Simulation summary

crystal	symmetry	system	method	remark	mean atomic volume [Å³ per atom]	lab value
fluorite-type PtGa$_2$	Fm-3m, no. 225	-	r2SCAN meta-GGA	-	17	volume 17.21 Å³/atom (diffraction)
Li$_3$Ga$_2$	R-3m, no. 166	-	r2SCAN meta-GGA	-	15	volume 15.30 Å³/atom (diffraction)
cristobalite-type boron arsenate	I-4, no. 82	at 3 GPa	DFT (PBEsol)	-	11	BAsO4 (I-4) at ambient pressure: volume 11.26 Å³/atom (diffraction)
CuAl	P-6m2, no. 187	-	PET-OMat-S (machine-learned potential)	-	14	CuAl (C2/m): volume 14.03 Å³/atom (diffraction)
BeHgS$_2$	R3m, no. 160	+2.4% uniaxial strain along [0001]	LAK	-	21	-
HfTi3N4	P-6m2	-	DFT (PBEsol)	-	10	-
AlBN$_2$	R3m, no. 160	-1% biaxial strain in the (11-20) plane	PET-OMAD-S (machine-learned potential)	-	8	-
rock-salt TiC	Fm-3m	-	RPBE	-	10	volume 10.13 Å³/atom (diffraction)
defect chalcopyrite zinc indium selenide	-	-	DFT-LDA	-	25	volume 26.60 Å³/atom (diffraction)
hcp zinc metal	P6$_3$/mmc, no. 194	-	PET-OMat-S (machine-learned potential)	doubtful: it relaxed to a cell whose proportions differ from the given one's by over 8%	15	volume 15.21 Å³/atom (diffraction)
fcc elemental silver	-	-	DFT (PBEsol)	-	17	volume 17.06 Å³/atom (diffraction)
ferroelectric sodium nitrite	-	-	PET-MAD-S 1.6 (machine-learned potential)	-	13	volume 13.00 Å³/atom (30 K, diffraction)
cubic diamond (carbon)	-	at 16 GPa	LCBOP (force field)	-	5	C (Fd-3m) at ambient pressure: volume 5.67 Å³/atom (323 K, diffraction)
Pt$_3$Cu	P-6m2, no. 187	-	DFT (PBEsol)	-	14	-
ScAuO$_2$	P6$_3$/mmc, no. 194	-	DFT-LDA	-	13	-
β-elemental tin	-	-2.4% biaxial strain in the (001) plane	GFN1-xTB (tight binding)	-	21	unstrained Sn (I41/amd): volume 27.05 Å³/atom (diffraction)
NiAgIr$_2$	P4/mmm, no. 123	-	DFT (PBEsol)	-	14	-
In$_2$AlN$_3$	P-3m1, no. 164	-	DFT (PBEsol)	-	11	-
AlB2-type niobium diboride	P6/mmm, no. 191	-	r2SCAN meta-GGA	-	9	-
BaAu$_2$	P6/mmm, no. 191	-0.5% biaxial strain in the (10-10) plane	r2SCAN meta-GGA	-	28	unstrained BaAu2 (P6/mmm): volume 27.44 Å³/atom (diffraction)
B2 HfRu	-	-	DFT (PBEsol)	-	17	volume 16.77 Å³/atom (diffraction)
w-aluminium nitride	-	-	DFT-LDA	-	10	volume 10.43 Å³/atom (diffraction)
Ta$_3$Ni	Pm-3m, no. 221	-	DFT (PBE)	-	17	-
zinc-blende GaP	F-43m	+1% biaxial strain in the (001) plane	DFT (PBEsol)	-	20	unstrained GaP (F-43m): volume 20.24 Å³/atom (diffraction)